Simulation summary

With r²SCAN, we obtain for ThNi2P2 in No. 139 a formation energy of -1.0 eV/atom.

Calculations on Sr3Sn2O5S2 in No. 139 with HSE yield a calculated minimum vertical gap between the valence and conduction bands of 2.27 eV.

Calculations on Sr2HfSi2O8 in No. 166 with r2SCAN+rVV10 (remark: without LO-TO splitting) yield a highest phonon wavenumber at q = 0 (without LO–TO splitting) of 1140 1/cm.

Calculations on V2O5 in No. 85 with r2SCAN+U yield an average volume per atom of 13 Å³ per atom. In experiments on V2O5 (Pmmn), the volume is 12.65 Å³/atom (diffraction).

Calculations on Mn5Fe2H13 in No. 163 with r²SCAN yield an average volume per atom of 7 Å³ per atom.

Calculations on V2SiO5 in No. 70 with r²SCAN yield a maximum atomic magnetic moment μ_max of 1.43 μ_B, a volume magnetization μ0M of 0.00 T and a min(E_non-FM) − EFM of -73 meV per magnetic atom.

With phonons alone in r2SCAN, at 300 K, we obtain for RuOs3Si4 in No. 229 a mean free path of conduction electrons at 300 K with the r2SCAN meta-GGA of 39.6 nm.

Calculations on Tb3YN2 in No. 194 with r²SCAN yield a mass density of 7.80 g/cm³, an energy relative to the most stable decomposition products of 39 meV per atom and a density of states at the Fermi level of 0.34 per eV per atom.

With r²SCAN, we obtain for Al2B5 in No. 12 an average volume per atom of 9 Å³ per atom.

Calculations on Ba3NiC6 in No. 176 with r²SCAN yield a formation energy of -0.1 eV/atom.

Calculations on InMoS2 in P-6m2 with DFT-LDA yield a magnetic moment per atom of 0.0 μB/atom.

Calculations on SnSe2 in No. 122 with r2SCANh yield a calculated minimum vertical gap between the valence and conduction bands of 2.29 eV, a mass density of 4.73 g/cm³ and an energy relative to the most stable decomposition products of 29 meV per atom. Experimentally, SnSe2 (CdI2 type (C6), P-3m1) has a smallest direct gap of 1.62 eV (direct transition, optical absorption). Experimentally, SnSe2 (trigonal, P-3m1) has a density of 6.01 g/cm³.

With r2SCAN+rVV10, we obtain for La2MgZrS6 in No. 14 a formation energy of -2.2 eV/atom.

With Boltzmann equation in PET-OMat, on a structure that the potential relaxed and DFT didn't, we obtain for Ca2GaVO5 in No. 62 (temperature: 300) a directionally averaged lattice contribution to the thermal conductivity at 300 K (MLFF + BTE) of 5.17 W/(m·K), a lattice thermal conductivity along the most conductive direction at 300 K from the Boltzmann transport equation with a machine-learned potential of 5.60 W/(m·K), a lowest principal lattice thermal conductivity (LTC) at 300 K from a phonon BTE calculation with a machine learning potential (MLP) of 4.92 W/(m·K), a max-to-min anisotropy ratio of the phonon thermal conductivity at 300 K from BTE calculations with a machine-learned force field of 1.14, an average isotopically pure lattice thermal conductivity at 300 K (BTE, machine-learning potential) of 5.19 W/(m·K) and a mean frequency-normalised phonon linewidth at 300 K from MLIP-based Boltzmann transport of 1.98 %.

With r2SCAN+U, we obtain for MgNiPt2O6 in No. 146 (temperature: 300) a four-phonon scattering fraction for heat-carrying modes at 300 K from the Boltzmann transport equation with r2SCAN+U of 3.8 % and a Λ50 (r2SCAN+U phonon BTE, 300 K) of 100.8 nm.

With phonons alone in r2SCAN, at 300 K, we obtain for C14 SrMg2 an electron MFP at 300 K (r²SCAN, incl. SOC correction if any) of 10.4 nm and an intrinsic (phonon-limited) resistivity ρ at 300 K of 22.71 μΩ-cm.

Calculations on Cs2HfO3 in Cmcm with r²SCAN yield a modulus of elasticity in shear of 21 GPa and an elastic modulus of 55 GPa.

With r²SCAN, we obtain for Ti2NbRe in No. 225 a maximum atomic magnetic moment μ_max of 0.57 μ_B, a volume magnetization μ0M of 0.00 T, a Fermi-level spin polarization magnitude of 0.00 % and a min(E_non-FM) − EFM of -5 meV per magnetic atom.

With r²SCAN, we obtain for Mn2PdAl2B2 in No. 65 a bulk modulus of 142 GPa.

Calculations on GeIr2S3 in No. 4 with r2SCAN+rVV10 yield a modulus of elasticity in shear of 117 GPa and an elastic modulus of 290 GPa.

Calculations on MgAl2O4 in No. 148 with r²SCAN yield a modulus of elasticity in shear of 48 GPa and an elastic modulus of 128 GPa. In the lab, MgAl2O4 (spinel, Fd-3m) shows a shear modulus of 108.5 GPa (298 K, isotropic average) and a Young's modulus of 271 GPa (ceramic).

With r²SCAN, we obtain for CdZnI4 in I41cd a mass density of 4.50 g/cm³, an energy relative to the most stable decomposition products of 4 meV per atom and a cohesion energy of 1.98 eV/atom.

With r²SCAN, we obtain for the (130) surface of Zr5N4 in I4/m a workfunction of 2.7 eV.

With r²SCAN, we obtain for Ca2La(O2)2F3 in Cmcm an average volume per atom of 13 Å³ per atom.